We ran r2SCAN on orthorhombic LaAuIn in No. 62 and found that its unit cell dimension a is 7.721 Å, its unit cell dimension b is 4.827 Å, its c-axis lattice parameter is 8.254 Å, its mass per unit volume is 9.732 g/cc, its average nearest-neighbour interatomic distance is 2.945 Å and its minimum nearest-neighbour distance is 2.805 Å.

When tetragonal RbLiZnTe2 in No. 119 is calculated with HSE06, the calculated energy gap is 2.4 eV.

We ran SevenNet-0+D3(BJ) (machine-learned potential) on Ba3SrN2FBr in Pm and found that its atomic volume is 25 Å^3/atom.

We ran HSE06 on orthorhombic Nb4SiC2 in No. 63 and found that its mean density of states in a window of roughly ±0.4 eV centred on E_F is 0.322 states/eV per atom.

We ran PBEsol on monoclinic ordered Cd0.2Zn0.8S0.4Te0.6 (010) in No. 8 (4.2 Å thick layer) and found that its γ_surf is 0.3 J/m^2.

When triclinic MgGa11Al2N4P10 in No. 1 is calculated with r2SCAN, the unit cell dimension a is 6.331 Å, the unit cell dimension b is 7.246 Å and the c-axis lattice parameter is 11.76 Å.

When rhombohedral Cs2K2CdP2 (11-20) in No. 166 (8.6 Å thick layer) is calculated with r2SCAN, the ionization energy is 2.6 eV.

We ran HSE03 on orthorhombic SrCa2Te3 (010) in No. 71 (9.6 Å thick layer) and found that its calculated energy gap is 2.4 eV.

When Sc2AlN3 in C2/m is calculated with PBEsol, the Voigt–Reuss–Hill shear modulus is 156.9 GPa, the Hill Young's modulus E_H is 381.1 GPa, the Poisson's ratio (Voigt–Reuss–Hill average) is 0.215, the longitudinal sound speed in the polycrystalline material is 10.03 km/s, the shear sound speed (polycrystalline) is 6.043 km/s and the Debye temperature from elastic constants is 916.2 K.

When Sc5CuSe2S6 in R3m is calculated with HSE06, the hole effective mass (harmonic mean over directions) is 0.799 mₑ and the energy of mixing ΔE_mix (reference states: Sc5CuS8 and Sc5CuSe8, both in space group F-43m) is 4.417 meV/atom.

We ran r2SCAN on V_Cl^0 in rhombohedral K5F4Cl in No. 166 (supercell of 40 atoms) and found that its average outward movement of the atoms coordinating the defect site is -0.026 Å and its largest displacement magnitude among host-lattice atoms is 0.026 Å.

When orthorhombic Ti3Ir2NiIn2Al in No. 38 is calculated with HSE06, the calculated energy gap is 0.0 eV.

When rhombohedral ordered Mg0.25Cd0.25Zn0.5Te (11-20) in No. 160 (4.4 Å thick layer) is calculated with PBEsol, the γ_surf is 0.3 J/m^2.

When monoclinic Y4Ni3PdSi2 in No. 8 is calculated with MS-B86bl (remark: doubtful: it includes the strain energy of another functional's geometry), the enthalpy of formation is -0.7 eV atom⁻¹.

When O_i^0 in cubic TiAl7 in No. 225 (supercell of 32 atoms) is calculated with HSE06, the mean density of states in a window of roughly ±0.4 eV centred on E_F is 0.442 states/eV per atom.

We ran HSE06 on the (100) surface of Li2Ba2ThS5 in C2/m (12.0 Å film) and found that its γ_surf is 0.5 J/m^2.

When tetragonal Sc5GeS4 in No. 87 is calculated with PET-OMat-S (machine-learned potential), the elastic stiffness constant C44 is 38.63 GPa, the Poisson's ratio (Voigt–Reuss–Hill average) is 0.261, the longitudinal sound speed in the polycrystalline material is 6.582 km/s, the shear sound speed (polycrystalline) is 3.744 km/s and the Debye temperature from elastic constants is 468.5 K.

We ran LDA on hexagonal TiNbSi (10-10) in No. 189 (17.6 Å thick layer) and found that its E_vac − E_F is 4.4 eV.

When cubic K2MnI6 in No. 225 is calculated with LDA (remark: doubtful: it includes the strain energy of another functional's geometry), the enthalpy of formation is -1.1 eV atom⁻¹.

When orthorhombic CuRhSiS4 in No. 74 is calculated with r2SCAN0, the calculated largest E_g near the Fermi energy is 2.608 eV and the calculated E_LUMO − E_HOMO is 2.608 eV.

When a thin (10-10)-oriented layer of AuGa (thickness ~10 Å, In replacing the outermost Ga atoms) is calculated with HSEsol+SOC, the mean density of states in a window of roughly ±0.2 eV centred on E_F is 0.338 states/eV per atom.

We ran LDA on monoclinic Sc3TaNb2C6 in No. 12 and found that its mean density of states in a window of roughly ±0.4 eV centred on E_F is 0.175 states/eV per atom.

We ran HISS+SOC on the (110) surface of Nb5V in C2/m (12.2 Å film) and found that its mean density of states in a window of roughly ±0.2 eV centred on E_F is 0.896 states/eV per atom.

When trigonal RhPd (11-20) in No. 156 (6.8 Å thick layer) is calculated with HSE06 (remark: doubtful: it includes the strain energy of another functional's geometry), the γ_surf is 1.9 J/m^2.

When LaYbS3 in Cmcm is calculated with PBEsol (remark: doubtful: two programs disagree under PBEsol), the atomic volume is 23 Å^3/atom. In experiments on LaYbS3 (Cmcm), the volume is 23.58 Å³/atom (diffraction).

We ran v2-sregTM on tetragonal Rh6CoNiAl8 in No. 139 and found that its reflectivity R(λ = 589 nm) is 46.37 %, its extinction coefficient at 589 nm is 2.536, its n(193 nm) is 2.184 and its extinction coefficient at 193 nm is 1.781.

We ran PBEsol on CaYAuSn in F-43m and found that its mean density of states in a window of roughly ±0.2 eV centred on E_F is 0.411 states/eV per atom and its average v_F is 4.803 10⁵ m/s.

We ran PBEsol on cubic tungsten dioxide (111) in No. 225 (14.1 Å thick layer) and found that its mean density of states in a window of roughly ±0.2 eV centred on E_F is 1.202 states/eV per atom.

When tetragonal Zr2Nb (001) in No. 129 (11.3 Å thick layer) is calculated with optB88-vdW, the calculated energy gap is 0.0 eV.

We ran r2SCAN+D3(BJ) on ScTiP in P4/nmm and found that its mean density of states in a window of roughly ±0.4 eV centred on E_F is 0.740 states/eV per atom.

When a neutral B vacancy in YZrB4 in P6/mmm (24-atom cell) is calculated with r2SCAN, the average outward movement of the atoms coordinating the defect site is 0.192 Å and the largest displacement magnitude among host-lattice atoms is 0.192 Å.

We ran r2SCAN on the (110) surface of Pt8Sb in I4/mmm (11.9 Å film) and found that its E_vac − E_F is 5.6 eV.